Computed values

formula  symmetry  system  functional  remark  result  experiment
TaNO(001) surface  C2/m, no. 12  12.8 Å slab  PBE  doubtful: it includes the strain energy of another functional's geometry  surface energy σ 1.11 J/m²  -
Cu3Se2  Cm, no. 8  In at the Cu position (7-fold site), 1/18 substitution  LAK  -  density of electronic states g(E) within roughly 0.4 eV on either side of the Fermi level 0.504 states/eV per atom  -
zinc-blende boron phosphide  -  -  r2SCAN  -  average volume per atom 11.7 Å3/atom  volume = 11.77 Å³/atom (diffraction)
GeSiO4  P21/c  (010) surface, 10.9 Å film  PBEsol  doubtful: it includes the strain energy of another functional's geometry  surface energy σ 1.21 J/m²  -
Na4MgTe2Cl2  I4/mmm, no. 139  -  PBE  -  single-crystal elastic constant C13 16.01 GPa; single-crystal elastic constant C33 28.85 GPa; single-crystal elastic constant C44 11.80 GPa; VRH Poisson's ratio 0.277; isotropic aggregate VP 3.702 km s⁻¹; transverse elastic wave velocity in the polycrystal 2.058 km s⁻¹  -
Mo3TlTe3(0001) surface  P6_3/m, no. 176  4.6 Å slab  PBEsol  -  average nearest-neighbor distance ⟨dNN⟩ 2.740 Å; slab thickness between the outermost nuclei 2.473 Å; shortest nearest-neighbor distance 2.557 Å  -
Al2B2As3Sb  Cm, no. 8  -  PBEsol  -  lattice parameter a 12.52 Å; b 3.666 Å; cell parameter along the c axis 6.732 Å; density ρ 4.600 g/cm³; average nearest-neighbor distance ⟨dNN⟩ 2.206 Å; conventional unit-cell parameter β 99.60 degrees  -
HfSn2S5Se  Cm  -  rev-vdW-DF2  doubtful: it includes the strain energy of another functional's geometry  formation energy per atom -0.81 eV per atom  -
ZrSiC2  P3m1, no. 156  -  PBEsol  -  formation energy per atom -0.04 eV per atom  -
ordered InSe0.5S0.5  P6_3mc, no. 186  2D sheet, layer count 3  HSE06@PBE  -  calculated energy gap 1.62 eV  -
K5Sr2As3(100) surface  I4/mmm, no. 139  10.8 Å slab  PBE+D3(BJ)  -  calculated energy gap 0.19 eV  -
Ti4PdPt3Si4  P-43m  -  rVV10  doubtful: it includes the strain energy of another functional's geometry  formation energy per atom -0.76 eV per atom  -
proustite silver thioarsenite  -  P at the As position, 1/4 substitution  PBEsol  -  calculated largest energy gap near the Fermi level 0.871 eV; calculated gap between the highest occupied and lowest unoccupied levels 0.871 eV  undoped Ag3AsS3 (R3c): optical gap = 2.01 eV (with the transitions taken as indirect, at an unstated temperature, from a Tauc plot)
ordered Mg0.5Zn0.5Se(11-20) surface  P3m1, no. 156  4.1 Å slab  AM05  -  calculated energy gap 3.17 eV  -
Sb2AsPF  C2/m  -  PBE  -  lattice parameter a 11.40 Å; b 3.942 Å; cell parameter along the c axis 11.90 Å; density ρ 5.034 g/cm³; average nearest-neighbor distance ⟨dNN⟩ 2.362 Å; conventional unit-cell parameter β 114.6 degrees  -
tin triphosphide(10-11) surface  R-3m, no. 166  5.4 Å slab  PBEsol  -  average nearest-neighbor distance ⟨dNN⟩ 2.305 Å; slab thickness between the outermost nuclei 2.738 Å; shortest nearest-neighbor distance 2.188 Å  -
ordered NaTa0.5Nb0.5O3  R3, no. 146  -  HSE06@PBE  -  calculated largest energy gap near the Fermi level 6.224 eV; calculated gap between the highest occupied and lowest unoccupied levels 6.224 eV  -
palladium(111) surface  Fm-3m, no. 225  13.4 Å slab  RPBE  -  workfunction 5.06 eV  work function = 5.9 eV ((111) face)
Cs2SnBr2I4(101) surface  I4/mmm, no. 139  13.6 Å slab  HSE06@PBE  -  E_vac − E_VBM 6.33 eV  -
AgAl(11-20) surface  P-6m2, no. 187  10.4 Å slab  PBE+D3(BJ)  doubtful  density of electronic states g(E) within roughly 0.2 eV on either side of the Fermi level 0.294 states/eV per atom  -
Pb3Ge2Si(11-20) surface  P3m1, no. 156  9.0 Å slab  PBEsol+D3  doubtful  density of electronic states g(E) within roughly 0.2 eV on either side of the Fermi level 0.159 states/eV per atom  -
MgSn3Ge2Si2N8  P1  -  PBE  doubtful: the cell and its end members may not have kept one structure  mixing energy relative to Mg2GeSiN4 and Sn2GeSiN4 in the Pc structure 86.59 meV per atom  -
beta-tin-type InSb  I-4m2  neutral Sb-on-In antisite, 32-atom cell, Sb-rich  PBE+D3  doubtful: it includes the strain energy of another functional's geometry  defect formation energy 0.26 eV  -
GaBP2(11-20) surface  P3m1, no. 156  7.0 Å slab  HSE06@PBE  -  electron affinity (EA) 3.88 eV  -